Simulation summary

According to HSE06, potassium lanthanum fluoride (KLaF4) [I41/amd, #141] has a calculated direct gap E_g^dir of 9.33 eV.
At the optB86b-vdW level, GeSbSe2I [C2/m, #12] shows a volume per atom of 28.5 Å³/atom.
At the r2SCAN level, Ru3Sr2O10 [C2/m, #12] shows a formation energy from the elements of -1.64 eV/atom.
According to DD-r2SCANH with spin-orbit coupling, Ba2SrCl6 [P-62m] has a DD-r2SCANH minimum direct gap minus fundamental gap of 0.00 eV.
At the r2SCAN level, aluminum tantalate (AlTaO4) [P21/c, #14] shows a formation energy from the elements of -3.14 eV/atom.
According to r2SCAN, zinc-blende cobalt mononitride has a volume per atom of 9.6 Å³/atom.
At the r2SCAN level, FeCr2N4 [Fd-3m] shows a formation energy from the elements of -0.22 eV/atom.
According to r2SCAN, Rb2LiCuO2 [I4/mmm] has a bulk modulus K of 37 GPa.
According to r2SCAN, GaMnGe [P4/nmm, #129] has a magnetic moment of 0.00 μB/atom. Experiment gives GaMnGe (P4/nmm) a net moment of 0.553 μB/atom (at 4.2 K, from the saturation magnetisation).
According to HSE06, Sr2PO3F3 [P-1, #2] has a calculated E_g of 7.15 eV.
According to r2SCAN, Be2Ni [Fd-3m, #227] has a G-modulus of 119.5 GPa and a Young's modulus of elasticity of 291 GPa.
According to r2SCAN+U, CrMn2Mg2O8 [C2/m, #12] has a volume per atom of 10.6 Å³/atom.
At the HSE06 level, NaAg(OH)2 [C2/m] shows a calculated E_g of 2.94 eV.
At the r2SCAN+rVV10 level, Cs2CoCrS4 [C2/m] shows a formation energy from the elements of -1.05 eV/atom.
According to r2SCAN, MgC2 [P42/mnm] has a calculated E_g of 2.90 eV.
According to PBE, Ir2Ta5B13 [P-6m2, #187] has a magnetic moment of 0.00 μB/atom.